First-principles data

Q: What does DFT (PBEsol) give for trigonal Ag9Au5 [#156] (remark: doubtful)?
A: The D(E) averaged from about 0.4 eV below to about 0.4 eV above EF is 0.281 states/eV per atom.

Task: estimate the DFT (PBE) result for a neutral indium antisite on the phosphorus site (In_P) in tetragonal Pt5InP [#123] (supercell of 28 atoms).
Answer: D(E) averaged from about 0.4 eV below to about 0.4 eV above EF 0.285 states/eV per atom

Task: estimate the r2SCAN meta-GGA result for the neutral aluminum vacancy (V_Al) in fluorite-type platinum dialuminide [#225] (supercell of 24 atoms).
Answer: D(E) averaged from about 0.4 eV below to about 0.4 eV above EF 0.400 states/eV per atom

Q: What does DFT (PBE) give for hexagonal WMo3N4 [#187]?
A: The D(E) averaged from about 0.4 eV below to about 0.4 eV above EF is 0.387 states/eV per atom.

Q: What does PBE+D3(BJ) give for phosphorus incorporated on the sulfur sublattice (P_S) in trigonal TaWSSe3 [#156] (1/4 substitution)?
A: The D(E) averaged from about 0.4 eV below to about 0.4 eV above EF is 0.391 states/eV per atom.

Task: estimate the r2SCAN meta-GGA result for In4O3Te3 [P1].
Answer: D(E) averaged from about 0.4 eV below to about 0.4 eV above EF 0.033 states/eV per atom

Task: estimate the r2SCAN meta-GGA result for a neutral H interstitial in Re2C [P63/mmc] (24-atom cell).
Answer: D(E) averaged from about 0.4 eV below to about 0.4 eV above EF 0.230 states/eV per atom

Q: What does GFN1-xTB (tight binding) give for the neutral oxygen vacancy (V_O) (site 2 of 3) in orthorhombic NbTi3O8 [#65] (supercell of 24 atoms)?
A: The D(E) averaged from about 0.4 eV below to about 0.4 eV above EF is 0.787 states/eV per atom.

Task: estimate the r2SCAN meta-GGA result for orthorhombic Hf3Co2RuB3 [#38] (remark: doubtful: the average over energy may be far from the value at the Fermi level itself, and can even change the other way).
Answer: D(E) averaged from about 0.4 eV below to about 0.4 eV above EF 0.350 states/eV per atom

Task: estimate the DFT-LDA result for orthorhombic InGaSb2 [#21].
Answer: D(E) averaged from about 0.4 eV below to about 0.4 eV above EF 0.411 states/eV per atom

Q: What does r2SCAN meta-GGA give for monoclinic PdNi4 [#12]?
A: The D(E) averaged from about 0.4 eV below to about 0.4 eV above EF is 1.200 states/eV per atom, the DOS spin polarization near EF is -73.35 % and the largest atomic spin magnetic moment is 0.904 μB.

Task: estimate the DFT (PBEsol) result for trirutile cobalt antimonate.
Answer: D(E) averaged from about 0.4 eV below to about 0.4 eV above EF 0.259 states/eV per atom, DOS spin polarization near EF -85.50 % and largest atomic spin magnetic moment 2.584 μB
Experiment gives CoSb2O6 (P42/mnm) an ordered moment of 3.3 μB (powder, for Co, neutron diffraction).